Computed values

According to r2SCAN, K2CaH3F [Immm] has a volume of 19.3 Å³ per atom.

According to r²SCAN+rVV10, Rb2VSe5 [C2] has a volume of 32.1 Å³ per atom.

According to r²SCAN+rVV10, C12H12HgN6O8 [P-1] has a volume of 9.9 Å³ per atom.

According to r2SCAN, Ca2Ni4ZnGe3 [P-4m2] has a volume of 16.1 Å³ per atom.

In experiments on C3H5N3S (P21/c), the volume is 11.26 Å³/atom (150 K, diffraction). According to r²SCAN+rVV10, C3H5N3S [P21/c] has a volume of 10.8 Å³ per atom.

At the r²SCAN+rVV10 level, CeI2Br6 [C2/c] shows a volume of 38.5 Å³ per atom.

At the r²SCAN+rVV10 level, C14H18Cl2N2PdS2 [P21/c] shows a volume of 10.6 Å³ per atom.

According to r2SCAN, Y3PdPt2Sn3 [P-62m] has a volume of 21.6 Å³ per atom.